GeSi4 [Cm], Bi substituting for Ge (site 2 of 2), 1 in 6 by GGA-PBE => substitution energy 1.5 eV
WMo3N4 [P-3m1], C substituting for N (next to 6 Mo), 1 in 16 by WC => density of states within about 0.4 eV of the Fermi level 0.374 states/eV per atom
Mg3ZnS4 (magnesium zinc sulfide) [P4/mmm], (110)-oriented surface, film thickness 12.7 Å by RPBE => ionization potential 5.0 eV
TaSnSe4 (tantalum tin selenide) [P2/m] by SevenNet-0 (machine-learned potential) (remark: doubtful: it includes the strain energy of another functional's geometry) => formation energy -0.6 eV/atom
In2Ga2SSe3 [P3m1], As substituting for Se (site 3 of 3), 8.33% As by PBE+D3(BJ) (remark: doubtful) => net spin moment of the cell 0.222 μB, largest spin moment on one atom 0.042 μB
K2TaSbO6 [P4/mmm], N atom occupying an O lattice site (next to 2 Ta), 8.33% N substitution by r²SCAN => computed gap between filled and empty levels 0.000 eV
InGaSSe, atomically thin sheet by BLYP+D3 (remark: doubtful) => ionization potential 5.9 eV
intermetallic Hf4PtCd [C2/m], (100)-oriented surface, film thickness 5.8 Å by GGA-PBE => mean distance to the nearest neighbour 2.872 Å, distance between the film's outermost nuclei 3.517 Å, shortest distance between two atoms 2.851 Å
Ga2AlP3 [I-4m2], neutral O interstitial, 30-atom cell by PBE0@PBE => computed widest gap near the Fermi level 2.925 eV, computed gap between filled and empty levels 2.925 eV
Mo4S2Se5Te [P3m1], Cl substituting for S (site 1 of 2), 1 in 6 by LDA => computed gap between filled and empty levels 0.000 eV
zinc-blende HgTe, (110)-oriented surface, film thickness 9.4 Å by GGA-PBE => computed smallest direct gap 0.658 eV [measured: bulk HgTe (F-43m): band gap = 0 eV (a semimetal, at an unstated temperature)]
Mg2SnSiN4 [I-4], (100) surface, 7.1 Å film by PW91 (remark: doubtful: it includes the strain energy of another functional's geometry) => surface energy 2.8 J/m2
rutile-type NiF2, (001)-oriented surface, film thickness 7.7 Å by WC (remark: doubtful) => work function 4.9 eV
wurtzite GaN, neutral vacancy on the N sublattice, 36 atoms per supercell by LDA => computed widest gap near the Fermi level 2.088 eV, computed gap between filled and empty levels 0.000 eV [measured: undoped GaN (wurtzite, P63mc): band gap = 3.4 eV (at Γ)]
K6MnCl8 [Fm-3m] by PET-OMat-S (machine-learned potential) => formation energy -1.9 eV/atom
WTiN2 (tungsten titanium nitride) [P-3m1] by GGA-PBE => density of states within about 0.2 eV of the Fermi level 0.223 states/eV per atom